crystal & space group & case & expt. & theory & remark & result \\
\hline
tetragonal TiNbGe & I4/mmm, No. 139 & cell parameters taken from TiVGe & - & r2SCAN & without LO-TO splitting & highest-frequency Γ mode without LO–TO splitting 363 cm^-1 \\
WC-type MoP & - & - & volume 14.35 Å³/atom (diffraction) & PET-OMAD-S (machine-learned potential) & - & volume per atom 14.1 A^3/atom \\
tetragonal Sr2Li2CoO2S2 & I4/mmm, No. 139 & +1.5% axial strain in the [001] direction & - & r2SCAN & - & net magnetic moment μ 0.26 μ_B/atom \\
cubic LuNi4Au & F-43m, No. 216 & - & - & r2SCAN & - & lowest zone-centre optic mode frequency (negative when imaginary) 109.4 cm^-1 \\